Calculated properties

CCl2OS (P2_1/c) by SevenNet-l3i5+D3(BJ) (machine-learned potential) (remark: doubtful: it relaxed to a cell whose proportions differ from the given one's by over 8%) => ΔEf -0.5 eV atom⁻¹
Rb2CsPO4 (I-42m) by HSE => volume 21 Å3/atom
hexagonal cadmium sulfide by LDA => arithmetic mean of the Voigt and Reuss shear moduli 17.21 GPa, VRH-averaged elastic modulus E 48.00 GPa, second-order elastic constant C11 99.38 GPa, second-order elastic constant C12 67.96 GPa, second-order elastic constant C13 58.65 GPa [measured: shear modulus 15 GPa, Young's modulus 45 GPa, C11 90.7 GPa, C12 52.08 GPa (hexagonal, single crystal, 298 K), C13 47.9 GPa (hexagonal, single crystal, 293 K, ultrasonic)]
FeCo2Ge (P4/mmm) by r²SCAN => N(E) within ~0.2 eV of EF 0.285 states/eV per atom, average Fermi velocity 5.577 10⁵ m/s, spin polarization P close to the Fermi level 16.11 %, maximum atom-resolved spin moment 3.029 μB
SrPbSTe (R3m) by LDA => volume 30 Å3/atom
VMgF6 (P4/mmm), P4/mmm ordering, 67% unlike pairs by r²SCAN => net spin moment 0.1 Bohr magnetons per atom
SnCoCuSe4 (Imma), biaxially strained by +3% in the (001) plane by r²SCAN => computed E_gap 0.3 eV
Pb3C (Cmme) by optB88-vdW => N(E) within ~0.2 eV of EF 0.432 states/eV per atom
MgZnO2 (Pmmn) by BEEF-vdW => ΔEf -2.1 eV atom⁻¹
CuSiS2Se (C2/m), +1.2% biaxial strain in the (001) plane by r2SCAN+rVV10 => computed E_gap 0.0 eV
SiCl2F3I (Cmce), pressurized to 0.5 GPa by rVV10 => electron effective mass 1.27 m_0
AlRh2W (P4/mmm) by GGA-PBEsol => second-order elastic constant C13 187.8 GPa, second-order elastic constant C33 370.5 GPa, second-order elastic constant C44 175.5 GPa, Poisson's ratio (Voigt–Reuss–Hill average) 0.263, speed of sound (longitudinal, polycrystalline) 6.029 km/s, vt (polycrystal) 3.418 km/s
AlNi2CaSi (I-4m2) by PBEsol+DMFT => largest long-lived d-shell local moment in the paramagnetic state 0.045 μB, largest unscreened (instantaneous) d-shell local moment 0.944 μB, mass enhancement m*/m 1.143
BaCu2Se2 (Pnma), -1.5% biaxial strain in the (001) plane by HSE => threshold energy for strong absorption (10 per micrometer) 2.779 eV, reflectivity at 589 nm 26.17 %, refractive index n (λ = 589 nm) 3.089, 589 nm extinction coefficient 0.124, refractive index n (λ = 193 nm) 2.077, 193 nm extinction coefficient 1.437
CdRhSr2N (P4/mmm) by GGA-PBEsol => ρ 6.066 g cm⁻³, average nearest-neighbor distance 2.500 Å, cell length a 5.402 Å, length of lattice vector c 3.796 Å, Cd-site bond length averaged over the 8 nearest neighbours 3.301 Å
W3S2Se2Te2 (P3m1) by CAM-B3LYP (remark: doubtful: the step to a band edge, which was taken from another method's bands, may not hold here) => computed direct band gap 4.538 eV
BaSrSbCl (R3m) by r2SCAN+rVV10+SOC => volume 36 Å3/atom
C3H6CrN2O6 (P21/m) by LDA+U => computed direct band gap 1.466 eV
Ga5P3As2 (C2) by r²SCAN => cell length a 12.37 Å, lattice constant b 5.536 Å, length of lattice vector c 8.750 Å, ρ 4.632 g cm⁻³, average nearest-neighbor distance 2.379 Å, lattice parameter β (conventional cell) 135.0 degrees
Mn6CrTi5 (Immm), +1.5% uniaxial strain parallel to [010] by BEEF-vdW => computed E_gap 0.0 eV
FeRu2LaO6 (R3) by GGA-PBEsol => net spin moment 0.3 Bohr magnetons per atom
PdTiGe (P-6m2) by SCAN => N(E) within ~0.2 eV of EF 0.435 states/eV per atom, average Fermi velocity 4.140 10⁵ m/s
Cu2Ni3Co3Nb4 (Pm), biaxially strained by -1.6% in the (001) plane by r²SCAN => computed E_gap 0.0 eV
RhCoW2 (P1), P1 ordering, 67% unlike pairs by PET-OMat-S (machine-learned potential) => volume 14 Å3/atom